Calculated properties

With HSE06@PBE, we obtain for β-Si3N4 [#176] (+0.75% [0001] uniaxial strain) a theoretical E_g (direct) of 5.853 eV. In the lab, unstrained Si3N4 (cubic spinel, Fd-3m) shows a band gap of 4.8 eV (powder, soft X-ray absorption and emission spectroscopy).

Calculations on ordered AlP0.4As0.6 [#160] with DFT (PBEsol) yield a D_calc of 3.196 g/cm3, a ⟨d_NN⟩ of 2.404 Å, a lattice parameter a of 3.957 Å, a cell parameter along the c axis of 48.47 Å and an avg. NN distance at the Al site (4 neighbors) of 2.424 Å.

With DFT (PBE), we obtain for RuBC [#187] (remark: not the ground state) a density of states N(E) averaged over approximately E_F ± 0.2 eV of 0.743 states/eV per atom, a spin polarisation of the electronic states near the Fermi level of -5.65 % and a maximum spin magnetic moment on a single atom of 0.834 μ_B.

Calculations on gamma′-Fe4C [Pm-3m] with PET-OMat-S (machine-learned potential) (remark: without LO-TO splitting) yield an ω_max(Γ) of 655 cm-1.

Calculations on NaAlSi [P4/nmm] (+0.75% uniaxial strain along [001]) with DFT (PBEsol) (remark: without LO-TO splitting) yield an ω_max(Γ) of 399 cm-1.

With DFT (PBE), we obtain for Nb3Mo3CoAg [#146] (+1.5% equibiaxial strain in (0001), other strain components zero) a density of states N(E) averaged over approximately E_F ± 0.2 eV of 1.172 states/eV per atom, a spin polarisation of the electronic states near the Fermi level of 11.62 %, a maximum spin magnetic moment on a single atom of 1.031 μ_B, an E_strain of 8.879 meV per atom and a direction-averaged in-plane stress σ_ip (positive for tension) of 6.093 GPa.

With DFT (r2SCAN), we obtain for Sr2TiNbO6 [#123] ((001) plane strained biaxially by -2%) a density of states N(E) averaged over approximately E_F ± 0.2 eV of 0.195 states/eV per atom.

With rSCAN, we obtain for HfSn2S6 [#12] (at 1.5 GPa) a theoretical bandgap of 0.64 eV.

With SevenNet-0 (machine-learned potential), we obtain for YAlO3 [#160] a lowest optical-branch frequency at the BZ center (negative for an imaginary mode) of 184.7 cm-1.

Calculations on TiNbGe2 [#65] with LAK yield a volume per atom of 17.0 Å³/atom.

With DFT (PBEsol), we obtain for PtPd2NiSi4 [Pm] (at 1.5 GPa) a volume per atom of 13.9 Å³/atom.

With PBE+U, we obtain for LiSr2Co3O6 [#69] a lattice parameter a of 8.088 Å, a b lattice parameter of 10.96 Å and a cell parameter along the c axis of 13.61 Å.

Calculations on Hf4TaC5 [#166] ((10-10) plane strained biaxially by +2%) with DFT (PBEsol) yield a volume per atom of 12.3 Å³/atom.

With r²SCAN+D3(BJ), we obtain for trigonal LiNbO3 a theoretical bandgap of 4.00 eV. In the lab, it shows an optical gap of 3.91 eV (UV absorption edge at an absorption coefficient of 20 cm-1).

Calculations on ordered InP0.25As0.75 [#215] (+0.8% [111] uniaxial strain) with MS2 yield a volume per atom of 27.8 Å³/atom.

Calculations on GaAlS3 [R-3c] with MACE-MPA-0 (machine-learned potential) yield a bulk elastic modulus of 72 GPa.

Calculations on HgBe3S4 [#8] with SevenNet-0 (machine-learned potential) yield a lowest optical-branch frequency at the BZ center (negative for an imaginary mode) of 48.96 cm-1.

With RPBE, we obtain for YLuAl2O6 [#164] ((10-10) plane strained biaxially by +1.6%) an electron effective mass m* of 0.39 m0.

With DFT (PBE), we obtain for hexagonal La2O2S ((0001) plane strained biaxially by -0.75%) a strain component in the direction normal to (0001) of 0.661 %.

Calculations on Sc2TaNbO8 [P2] (+2.4% uniaxial strain along [100]) with DFT (PBEsol) yield a lattice parameter a of 4.923 Å, a b lattice parameter of 5.609 Å, a cell parameter along the c axis of 5.048 Å, a D_calc of 5.859 g/cm3, a ⟨d_NN⟩ of 1.951 Å and a shortest Ta–neighbor distance in the first coordination shell of 1.904 Å.

Calculations on Zr5C3Si2 [R-3m] with PET-OMat-S (machine-learned potential) (remark: without LO-TO splitting) yield an ω_max(Γ) of 590 cm-1.

Calculations on WSTe [P63mc] with PBE+D3(BJ) yield a volume per atom of 20.4 Å³/atom.

With DFT (PBE), we obtain for a 2D sheet of As2Sb2STe5 a ⟨d_NN⟩ of 2.817 Å, a distance between the outermost atomic planes of 7.361 Å, a lattice parameter a of 4.139 Å, a b lattice parameter of 7.152 Å and an avg. NN distance at the As site (6 neighbors) of 2.920 Å.

Calculations on Nb2S5 [#12] with DFT (PBEsol) yield a lattice parameter a of 14.36 Å, a b lattice parameter of 4.790 Å, a cell parameter along the c axis of 4.970 Å, a D_calc of 3.364 g/cm3, a ⟨d_NN⟩ of 2.280 Å and a lattice angle β of the conventional cell of 90.96 °.

With DFT (PBEsol), we obtain for Li2ZrMoO6 [#146] a directional harmonic mean hole mass ⟨1/m_h*⟩⁻¹ of 2.018 m0.

Calculations on tetragonal BaTiO3 [#99] (+2.4% [001] uniaxial strain) with DFT (PBE) yield a volume per atom of 13.7 Å³/atom. As measured, unstrained BaTiO3 (P4mm) has a volume of 12.86 Å³/atom (diffraction).

Calculations on Ti2TaMoSi4 [Pmm2] (+1.5% biaxial strain in the (001) plane) with DFT-LDA yield a density of states N(E) averaged over approximately E_F ± 0.2 eV of 0.507 states/eV per atom.

Calculations on PtSSe [#12] ((001) plane strained biaxially by -2.4%) with DFT-LDA (remark: doubtful) yield a density of states N(E) averaged over approximately E_F ± 0.2 eV of 0.193 states/eV per atom.

With DFT (PBE), we obtain for TaGe2Sb [#160] a density of states N(E) averaged over approximately E_F ± 0.2 eV of 0.575 states/eV per atom and an average band velocity magnitude at E_F of 3.601 10⁵ m/s.

With DFT (PBEsol), we obtain for NiSbSe4 [#10] (+2.25% equibiaxial strain in (001), other strain components zero) a density of states N(E) averaged over approximately E_F ± 0.2 eV of 0.489 states/eV per atom, an E_strain of 7.564 meV per atom and a direction-averaged in-plane stress σ_ip (positive for tension) of 2.533 GPa.

With DFT (PBE), we obtain for Ta2O5 [Pmmn] a ΔH_f of -2.84 eV atom⁻¹. As measured, Ta2O5 (phase not stated) has a formation enthalpy of -2090.9 kJ/mol (298 K).

Calculations on Pb2ZrTiO6 [#123] with DFT (PBE) yield a directional harmonic mean hole mass ⟨1/m_h*⟩⁻¹ of 0.446 m0.